Simulation summary

We ran DFT (LDA) on rhombohedral Sc4SbAs3O12 (R3m) (remark: doubtful: it includes the strain energy of another functional's geometry) and found that its formation energy per atom is -2.68 eV/atom.
When Cu substituting for Ni (site 1 of 8) in MnFe3Co4Ni8 (Pmm2) (12.5% Cu) is calculated with DFT-PBEsol, the electronic DOS in a window of about ±0.4 eV centered on the Fermi energy is 0.924 states/eV per atom, the spin polarization around the Fermi energy is -27.30 %, the total spin moment m_s of the cell is 21.75 Bohr magnetons and the highest spin magnetic moment among all atomic sites is 3.145 Bohr magnetons.
When neutral V_C (site 3 of 6) in rhombohedral Al4Hf2ZrC6 (R3m) (periodic cell with 52 atoms) is calculated with mBEEF, the electronic DOS in a window of about ±0.4 eV centered on the Fermi energy is 0.145 states/eV per atom.
We ran HSE12s on the (1 0 0) surface plane of monoclinic Ba2Sr8Mg (C2/m) (d_slab = 8.3 Å) and found that its electronic DOS in a window of about ±0.2 eV centered on the Fermi energy is 1.304 states/eV per atom.
We ran DFT-PBEsol on RuCuAl4 (P4/nbm) and found that its a-axis lattice constant is 5.938 Å, its c lattice constant is 5.157 Å, its calculated density is 4.977 g/cm3, its mean nearest-neighbour (NN) spacing is 2.532 Å and its minimum atomic pair distance r_min is 2.531 Å.
When neutral v_V (site 1 of 4) in triclinic V8GaC4 (P-1) (periodic cell with 26 atoms) is calculated with DFT (LDA), the electronic DOS in a window of about ±0.4 eV centered on the Fermi energy is 0.749 states/eV per atom.
We ran DFT-PBEsol on the (1 0 0) surface plane of monoclinic KO3I (P21/m) (d_slab = 8.3 Å) and found that its mean nearest-neighbour (NN) spacing is 1.999 Å, its film thickness measured between the outermost atomic centers is 7.891 Å and its minimum atomic pair distance r_min is 1.801 Å.
When neutral Ir_Y in cubic YIrZn4 (F-43m) (24-atom host supercell, chemical potentials taken from the elemental phases) is calculated with DFT (r2SCAN) (remark: doubtful), the ΔE_f is 3.78 eV.
When cubic PdBiTe (P213) is calculated with DFT (r2SCAN), the a-axis lattice constant is 6.726 Å. As measured, PdBiTe (P213) has a = 6.642 Å.
When Pd_Ni (site 1 of 2) in rhombohedral SrNi4O8 (R-3m) (substitution level 1/8) is calculated with hybrid DFT (HSE06), the calculated largest E_g near the Fermi energy is 1.615 eV, the calculated energy gap between occupied and unoccupied states is 1.615 eV, the total spin moment m_s of the cell is 4 Bohr magnetons and the highest spin magnetic moment among all atomic sites is 0.880 Bohr magnetons.
When monoclinic Fe2Co3Ni4 (C2/m) is calculated with HISS, the calculated energy gap is 0.00 eV.
We ran hybrid DFT (HSE06) on the (1 0 0) surface plane of tetragonal BaAgCuSb2 (P4/nmm) (d_slab = 4.7 Å) and found that its electronic DOS in a window of about ±0.2 eV centered on the Fermi energy is 0.318 states/eV per atom.
When neutral He_i in tetragonal Ta4NiAl (P4/mcc) (24-atom host supercell, chemical potentials taken from the elemental phases) is calculated with OFR2 (remark: doubtful: it includes the strain energy of another functional's geometry), the ΔE_f is 3.47 eV.
We ran HSE06+D3 on an atomically thin sheet of monoclinic Ge2PtS2Te2 (C2/m) (2-layer) and found that its cleavage energy E_cl is 0.28 J/m².
We ran r²SCAN+SOC on a neutral Te vacancy (site 5 of 8) in Cd3Hg5Te8 (Cm) (32-atom cell, from the pure elements) (remark: doubtful: it includes the strain energy of another functional's geometry) and found that its ΔE_f is 1.99 eV.
We ran r²SCAN+D3(BJ) on a neutral K vacancy in K2PdF4 (P4/mmm) (28-atom cell) and found that its calculated largest E_g near the Fermi energy is 1.861 eV and its calculated energy gap between occupied and unoccupied states is 0.000 eV.